Calculated properties

ordered Si0.5Sn0.5 (P6_3/mmc, hexagonal) was studied in DFT (PBEsol), where its volume equals 27 Å³ per atom.
TiTaO4 (P-4m2) was studied in MACE-MPA-0 (machine-learned potential), where its volume equals 11 Å³ per atom.
BeGeCTe (I212121) (-1.5% biaxial strain in the (010) plane) was studied in PET-MAD-S 1.6 (machine-learned potential), where its volume equals 16 Å³ per atom.
BaSrHfSnO6 (P4/n, tetragonal) was studied in r2SCAN meta-GGA, where its volume equals 14 Å³ per atom.
TaNbP2 (P3m1) was studied in DFT (PBEsol), where its volume equals 19 Å³ per atom.
Within DFT (PBE), NiFe (P-6m2) (-1.6% uniaxial strain along [1-100]) is found to have a volume of 11 Å³ per atom. Experimentally, unstrained NiFe (P4/mmm) has a volume of 11.49 Å³/atom (diffraction).
2H-CuInO2 (P63/mmc) was studied in DFT (PBE), where its volume equals 14 Å³ per atom. When CuInO2 (R-3m) is measured, the volume is 13.60 Å³/atom (diffraction).
Within DFT (PBEsol), anti-CdCl2-type Cs2O (R-3m) is found to have a volume of 34 Å³ per atom. When it is measured, the volume is 33.10 Å³/atom (diffraction).
Ni3Ag3Sn2 (P4mm) (at 2 GPa) was studied in DFT (PBEsol), where its volume equals 15 Å³ per atom.
NiO (R-3m) was studied in PBE+U, where its volume equals 10 Å³ per atom. When NiO (Fm-3m) is measured, the volume is 9.12 Å³/atom (diffraction).
Within DFT (PBEsol), Hf2TiVN4 (P4mm, tetragonal) (at 2 GPa) is found to have a volume of 10 Å³ per atom.
Within PET-OMAD-S (machine-learned potential), ordered Hf0.6Ti0.4N (R-3m, rhombohedral) (-1.5% biaxial strain in the (0001) plane) is found to have a volume of 10 Å³ per atom.
LiCuSb (P63mc) was studied in PW91, where its volume equals 18 Å³ per atom.
Within vdW-DF-cx, InAlO3 (R-3c, rhombohedral) is found to have a volume of 10 Å³ per atom.
Within DFT (PBE), InGa2Al3N6 (Cm) (at 4 GPa) is found to have a volume of 12 Å³ per atom.
K2Cd3Ga3 (R3m, rhombohedral) was studied in DFT (PBEsol), where its volume equals 24 Å³ per atom.
rock-salt InN was studied in rSCAN, where its volume equals 13 Å³ per atom. In experiments on InN (P63mc), the volume is 15.39 Å³/atom (diffraction).
MgPb (P4/mmm, tetragonal) (+1.2% biaxial strain in the (001) plane) was studied in DFT (PBE), where its volume equals 27 Å³ per atom.
Pb2SnTiO6 (Fm-3m) was studied in DFT (PBEsol), where its volume equals 13 Å³ per atom.
Within PET-OMat-S+D3(BJ) (machine-learned potential), Li2La2Ti3O10 (I4/mmm) (+0.75% biaxial strain in the (110) plane) is found to have a volume of 12 Å³ per atom.
Within optB88-vdW, Ru4Ge3C (R3) (+0.5% uniaxial strain along [0001]) is found to have a volume of 14 Å³ per atom.
Within MACE-MPA-0 (machine-learned potential), GaAlSe3 (Cm, monoclinic) is found to have a volume of 23 Å³ per atom.
Within rVV10, Ba3SnTi2O9 (Cmm2, orthorhombic) is found to have a volume of 14 Å³ per atom.
Cr2MnPt3Ni2 (Cmmm, orthorhombic) was studied in PET-OMat-S (machine-learned potential) (remark: not the ground state), where its volume equals 13 Å³ per atom.